Calculated properties

Task: estimate the MACE-MPA-0 (machine-learned potential) result for beryllium copper lead selenide (BeCu2PbSe4) (space group Ama2).
Answer: cell volume per atom 23.0 A^3/atom

Q: What does r²SCAN give for CaScSeS (space group R3m)?
A: The cell volume per atom is 21.4 A^3/atom.

Q: What does r2SCAN+D3(BJ) give for GeGaBiSe (space group P3m1)?
A: The cell volume per atom is 28.1 A^3/atom.

Task: estimate the r²SCAN result for CrAlF6 (space group P4/mmm) (P4/mmm order with 67% unlike pairs).
Answer: cell volume per atom 12.7 A^3/atom

Q: What does MACE-MPA-0 (machine-learned potential) give for intermetallic W2Co3Ni3 (space group R32)?
A: The cell volume per atom is 12.1 A^3/atom.

Q: What does PBEsol give for intermetallic CrRuFe2 (space group P4/mmm) (remark: doubtful)?
A: The cell volume per atom is 11.4 A^3/atom.

Task: estimate the r²SCAN result for copper indium germanide (Cu9In2Ge) (space group P4/mmm) ((110) plane strained biaxially by -1%).
Answer: cell volume per atom 13.2 A^3/atom

Task: estimate the PBEsol result for tantalum titanium manganese boride (TaTiMn4B2) (space group Amm2) (uniaxial strain ε = +2.4% along [100]).
Answer: cell volume per atom 10.6 A^3/atom

Measurements on unstrained TiAu (Pm-3m) find a volume of 17.23 Å³/atom (diffraction).
Task: estimate the PBEsol result for B19 TiAu (uniaxial strain ε = +1.5% along [010]).
Answer: cell volume per atom 16.3 A^3/atom

Q: What does SCAN+rVV10 give for magnesium carbide (Mg2C) (space group Fm-3m) (uniaxial strain ε = -1% along [111])?
A: The cell volume per atom is 13.0 A^3/atom.

Task: estimate the PBEsol result for lithium iridium gold oxide (LiIr2AuO6) (space group R3).
Answer: cell volume per atom 10.7 A^3/atom

Q: What does GAM give for potassium platinum gold oxide (K5PtAuO2) (space group P4/mmm)?
A: The cell volume per atom is 30.4 A^3/atom.

Q: What does rVV10 give for intermetallic TiBi4 (space group Ibam)?
A: The cell volume per atom is 30.0 A^3/atom.

Q: What does PBEsol give for La4InGa3O12 (space group P-1)?
A: The cell volume per atom is 12.3 A^3/atom.

Q: What does r²SCAN give for intermetallic Ag2CuSn2 (space group I4/mmm)?
A: The cell volume per atom is 20.0 A^3/atom.

Q: What does HSE06 give for Dy4SnSiS2 (space group I-4m2) (remark: doubtful: the cell may not be fully relaxed)?
A: The cell volume per atom is 24.6 A^3/atom.

Task: estimate the SevenNet-l3i5 (machine-learned potential) result for TiNiZn5 (space group P4/mmm) (+2.4% biaxial strain in the (001) plane).
Answer: cell volume per atom 15.5 A^3/atom

Experiment gives C12H16Cl4N2O6Pt (P-1) at ambient pressure a volume of 11.36 Å³/atom (173 K, diffraction).
Task: estimate the r2SCAN+D3(BJ) result for C12H16Cl4N2O6Pt (space group P-1) (P = 4 GPa).
Answer: cell volume per atom 9.3 A^3/atom

Q: What does PBEsol give for NaAg3HfTe4 (space group P-43m)?
A: The cell volume per atom is 31.1 A^3/atom.

Task: estimate the r²SCAN result for SbP3N4 (space group Cm).
Answer: cell volume per atom 15.4 A^3/atom

Task: estimate the PET-OMAD-S (machine-learned potential) result for B7N3P3As (space group Imm2).
Answer: cell volume per atom 9.2 A^3/atom

Q: What does r²SCAN give for intermetallic Au4Cu3In (space group I4/mmm)?
A: The cell volume per atom is 15.8 A^3/atom.

Q: What does PBEsol give for intermetallic ScNbMnFe (space group P4/nmm)?
A: The cell volume per atom is 14.3 A^3/atom.

Task: estimate the r²SCAN result for Pt5GaAs (space group P4/mmm).
Answer: cell volume per atom 15.8 A^3/atom